[r²SCAN] TaW2Pt (space group P4/nmm): formation energy with respect to competing phases = 32 meV/atom, density of states at the Fermi energy = 0.31 per eV per atom
[r²SCAN] tantalum monophosphide (TaP) (space group P6₃/mmc), (101̄1) surface plane: E_vac − E_F = 3.97 eV
[r²SCAN] CoFe₅Sc₃ (101̄0) (space group P3̄m1): surface energy σ = 2.22 J/m2
[SCAN] MoZrO₄ (space group P2₁/c) (remark: the magnetic order is undecided): max. atomic moment = 0.20 μ_B, magnetization = 0.00 T, modulus of the electron spin polarization P(E_F) = 0.00 %, E(lowest non-FM order) − E(FM) = -3 meV per magnetic atom
[HSE] dithallium sulfide (Tl₂S) (space group P6₃/mmc): calculated energy gap = 0.41 eV [experimental value: Tl2S (R-3): band gap = 1.0 eV (approximate)]
[r2SCAN+rVV10] YAgTe2 (space group P3m1): V/N = 31.3 Å3/atom
[r²SCAN] γ-tristrontium tungstate: ΔE_f = -2.99 eV/atom
[r2SCAN+U, at the ground state's structure] SnHfSrBaO₆ (space group F4̄3m): predicted position of the Eu(II) 5d state below the host CB edge = 0.18 eV
[r2SCAN+rVV10] Zr₂N₂Te (space group Pnma): magnetic moment per atom = 0.00 μ_B/atom
[HSE] Mn₃Bi₂YO₁₁ (space group Pn3̄): V/N = 10.8 Å3/atom
[r2SCAN+rVV10] SbSBr (space group Pnma), (301) surface: surface energy σ = 0.23 J/m2
[r2SCAN+D4] promethium triiodide (PmI₃) (space group P6₃/mmc): ΔE_f = -1.58 eV/atom
[r²SCAN] ReTa₄C₄ (space group I4/m): ΔE_f = -0.54 eV/atom
[r2SCAN+U] In2VO5 (space group Pna21): V/N = 11.7 Å3/atom [experimental value: In2VO5 (Pnma): volume = 11.62 Å³/atom (diffraction)]
[r2SCAN+rVV10] ZnAl2SnP4 (space group I-4), interstitial H: ΔV_rel(H_i) = 10.6 Å^3, net spin moment change of the simulation cell after inserting one hydrogen atom = 0.00 μ_B
[r²SCAN] Y₂RaSe₄ (space group Pnma): magnetic moment per atom = 0.00 μ_B/atom
[r²SCAN] TlCdHgNbZr₄B₈ (space group P31m): V/N = 13.5 Å3/atom
[optB86b-vdW] Al₄LiCsSb₂Te₄ (space group P1): magnetic moment per atom = 0.00 μ_B/atom
[r²SCAN] Zn₂Ba₄O (space group P4/mmm): shear modulus = 18 GPa, Young's modulus of elasticity = 43 GPa
[r²SCAN] Sn₂Pd (space group Cmce): ΔE_f = -0.33 eV/atom [experimental value: Sn2Pd (I41/acd): formation enthalpy = -0.518 eV per atom (at 300 K, by direct drop calorimetry)]
[r2SCAN+rVV10] Cd₆CuLi₃ (space group P2₁/m): shear modulus = 17 GPa, Young's modulus of elasticity = 47 GPa
[the study of adsorption in the RPA (on RPBE's orbitals and structures)] MgHfPd2Cd (space group C2/m), (100) surface, sites: 2: E(top) − E(best other site) for H in the RPA = 0.31 eV
[HSE] CuScGe (space group P6̄2m): volumetric mass density = 6.14 g cm⁻³, formation energy with respect to competing phases = -78 meV/atom
[HSE] SnMgLa₂O₆ (space group P2₁/c): calculated minimum direct energy gap = 6.02 eV